{"formula": "H3ISi", "sg": "Cmc2_1", "xc": "r2SCAN+rVV10", "cell volume per atom [A^3/atom]": 19.5, "measured": "H3ISi (P21/c): volume 19.59 Å³/atom (diffraction)"}
{"formula": "copper vanadium fluoride (CuVF6)", "sg": "P-1", "xc": "r2SCAN+U", "cell volume per atom [A^3/atom]": 12.3}
{"formula": "RbYV2O6", "sg": "P4/mmm", "xc": "r2SCAN+U", "cell volume per atom [A^3/atom]": 14.4}
{"formula": "strontium cobalt iridium oxide (Sr3Co2IrO9)", "sg": "Cm", "xc": "r2SCAN+U", "cell volume per atom [A^3/atom]": 12.1}
{"formula": "aluminum molybdenum sulfide (Al17Mo4S32)", "sg": "Cmm2", "xc": "DFT-r2SCAN", "cell volume per atom [A^3/atom]": 18.0}
{"formula": "B2CuMnO8", "sg": "C2", "xc": "DFT-PBE", "cell volume per atom [A^3/atom]": 16.7}
{"formula": "lithium copper nitride (Li2CuN)", "sg": "Cmcm", "xc": "DFT-HSE06", "cell volume per atom [A^3/atom]": 10.6}
{"formula": "barium manganese oxide (Ba2MnO3)", "sg": "P-1", "xc": "r2SCAN+U", "cell volume per atom [A^3/atom]": 18.0, "measured": "Ba2MnO3 (Cc): volume 17.88 Å³/atom (diffraction)"}
{"formula": "thallium bismuth fluoride (TlBiF4)", "sg": "Pmc2_1", "xc": "optB86b-vdW", "cell volume per atom [A^3/atom]": 16.8}
{"formula": "Cs8Co2S5I3", "sg": "Cm", "xc": "r2SCAN+rVV10", "cell volume per atom [A^3/atom]": 41.1}
{"formula": "sodium lead palladium fluoride (NaPb2PdF11)", "sg": "P1", "xc": "DFT-r2SCAN", "cell volume per atom [A^3/atom]": 14.8}
{"formula": "BH4LiS4", "sg": "Pc", "xc": "DFT-r2SCAN", "cell volume per atom [A^3/atom]": 15.4}
{"formula": "FeO6RbSi2", "sg": "P1", "xc": "r2SCAN+U", "cell volume per atom [A^3/atom]": 15.8}
{"formula": "red bronze KMo3O9", "xc": "r2SCAN+rVV10", "cell volume per atom [A^3/atom]": 13.2, "measured": "volume 13.59 Å³/atom (diffraction)"}
{"formula": "Rb-Sr-Bi compound RbSrBi", "sg": "F-43m", "xc": "DFT-r2SCAN", "cell volume per atom [A^3/atom]": 47.9}
{"formula": "Li-Ba-Ag compound Li2BaAg2", "sg": "P4/nmm", "xc": "r2SCAN+rVV10", "cell volume per atom [A^3/atom]": 27.4}